Calculated properties

| formula | symmetry | case | theory | remark | result | experiment |
|---|---|---|---|---|---|---|
| Sr2Rh4BiSb3 | C222 | neutral Sb vacancy (5-fold site), 30-atom cell | DFT (r2SCAN) | - | mean radial displacement of the defect's first coordination shell (positive outward) 0.232 Å; largest host-atom relaxation distance 0.263 Å | - |
| La2Rh2Au | P2/m | - | PBEsol+DMFT | - | maximum dynamically screened moment of a d shell in the paramagnetic state 0.042 Bohr magnetons; largest instantaneous d-electron local moment 1.185 Bohr magnetons; m*/m_band 1.063 | - |
| CsSnTe2S | P-1 | - | hybrid DFT (HSE06) | - | calculated widest DOS gap near the Fermi level EF 1.183 eV; calculated occupied-unoccupied gap 1.183 eV | - |
| InAs (indium arsenide) | - | Nb dopant on an In site (Nb_In), 25% Nb | DFT (r2SCAN) | - | lattice constant a 6.077 Å; average bond length at the dopant site (4 nearest neighbors) 2.573 Å; volume change per atom -1.523 % | - |
| Mg3Y3IrPt2 | P31m | - | optB88-vdW | - | density of electronic states g(E) within roughly 0.4 eV on either side of the Fermi level 0.673 states/eV per atom | - |
| Hf3Ti2C5 | Immm | (010) surface, 9.0 Å film | DFT-PBEsol | - | density of electronic states g(E) within roughly 0.2 eV on either side of the Fermi level 0.182 states/eV per atom | - |
| In2TeSe | P2/m | - | sX-LDA | - | calculated band gap 0.56 eV | - |
| B2 ScZn | Pm-3m | neutral Zn antisite on the Sc site (Zn_Sc), 32-atom cell, Sc-rich | DFT (LDA) | doubtful: it includes the strain energy of another functional's geometry | formation enthalpy 1.78 eV | - |
| Nb4CrN5 | I4/m | (100) face, 6.9 Å film | MACE-MPA-0 (machine-learned potential) | - | surface energy 1.14 J/m2 | - |
| CeC3O6H3 | R3m | neutral H monovacancy (V_H), 26-atom cell, from the pure elements | OFR2 | doubtful: it includes the strain energy of another functional's geometry | formation enthalpy 1.94 eV | - |
| Mg2LaZn2 | I4/mmm | (100) face, 8.6 Å film | hybrid DFT (HSE06) | doubtful: it includes the strain energy of another functional's geometry | surface energy 0.94 J/m2 | - |
| AgAu3Sn2S4Te2 | P1 | - | B3PW91 | - | calculated band gap 1.61 eV | - |
| Sc3Zr | P-6m2 | - | DFT-PBEsol | - | density of electronic states g(E) within roughly 0.4 eV on either side of the Fermi level 1.585 states/eV per atom | - |
| Ba2MnO3 | C2/c | La dopant on a Ba site (La_Ba) (site 2 of 2), 1 in 8 | hybrid DFT (HSE06) | not the ground state | ΔE_sub -0.17 eV | - |
| NaRuF6 | R-3 | Rh substituting for Ru, 1 in 4 | HLE16 | - | calculated widest DOS gap near the Fermi level EF 1.198 eV; calculated occupied-unoccupied gap 0.000 eV | - |
| Pb2SeTe | Pm | - | r2SCAN+rVV10 | - | calculated widest DOS gap near the Fermi level EF 0.785 eV; calculated occupied-unoccupied gap 0.785 eV | PbSe0.5Te0.5 (alloy, Fm-3m): band gap 0.3 eV (300 K, optical gap) |
| cubic strontium ferrate(IV) | - | Sn dopant on a Fe site (Sn_Fe), 1 in 7 | DFT (r2SCAN) | doubtful: two programs disagree under PBEsol | ΔE_sub -0.36 eV | - |
| CaLa2CrO6 | R-3 | - | DFT (r2SCAN) | doubtful: the cells may differ in a second way, such as a distortion that only some of them made, so their differences needn't come from the stated change | density of electronic states g(E) within roughly 0.4 eV on either side of the Fermi level 0.343 states/eV per atom | - |
| NbGe2 (niobium digermanide) | P3212 | Cd dopant on a Ge site (Cd_Ge), 1 in 18 | hybrid DFT (HSE06) | - | density of electronic states g(E) within roughly 0.4 eV on either side of the Fermi level 0.276 states/eV per atom | - |
| RbAgHgSe2 | C2/m | Ni substituting for Ag, 1 in 6 | DFT-PBEsol | - | total spin magnetic moment of the cell 1.091 Bohr magnetons; max. atomic spin moment ms 0.702 Bohr magnetons | - |
| Ru2Ir2CuAl3 | R-3m | (10-10) face, 6.1 Å film | SOGGA | - | work function 4.68 eV | - |
| tetragonal tin monoxide | - | B dopant on a Sn site (B_Sn), 1 in 16 | DFT-PBEsol | - | density of electronic states g(E) within roughly 0.4 eV on either side of the Fermi level 0.104 states/eV per atom | - |
| Ni3AgSn3 | Cm | (010) face, 4.1 Å film | HISS | - | calculated band gap 0.00 eV | - |
| AgZn2MnS4 | I-42m | In dopant on a Zn site (In_Zn), 1 in 8 | MACE-MPA-0 (machine-learned potential) | - | ΔE_sub -0.15 eV | - |
| TeSe | P212121 | - | DFT-PBEsol | - | atomic volume 28.5 Å³/atom | - |
| BaPt4In | F-43m | neutral interstitial He (He_i), 24-atom cell | DFT-PBEsol | - | largest host-atom relaxation distance 0.632 Å | - |
| pyrochlore Lu2Ge2O7 | Fd-3m | - | DFT (r2SCAN) | - | lattice constant a 9.815 Å | - |
| MgHfO3 (magnesium hafnate) | R-3 | (10-11) face, 8.7 Å film | r2SCAN+D3(BJ) | - | IP 6.57 eV | - |
| InAl3P2As2 | P3m1 | - | hybrid DFT (HSE06) | - | calculated widest DOS gap near the Fermi level EF 2.304 eV; calculated occupied-unoccupied gap 2.304 eV | - |
| Hf6CuTe2 | P-62m | - | DFT (r2SCAN) | - | calculated band gap 0.00 eV | - |
| CaAu4Cd2 | I4/mmm | Pt dopant on an Au site (Pt_Au), 1 in 16 | DFT (r2SCAN) | - | lattice constant a 7.138 Å; lattice parameter c 5.551 Å; average bond length at the dopant site (11 nearest neighbors) 2.971 Å; volume change per atom -0.531 % | - |
| Y6Bi2SbO6 | Fmmm | - | DFT-PBEsol | doubtful: it relaxed to a cell whose proportions differ from the given one's by over 8% | E_f -2.81 eV per atom | - |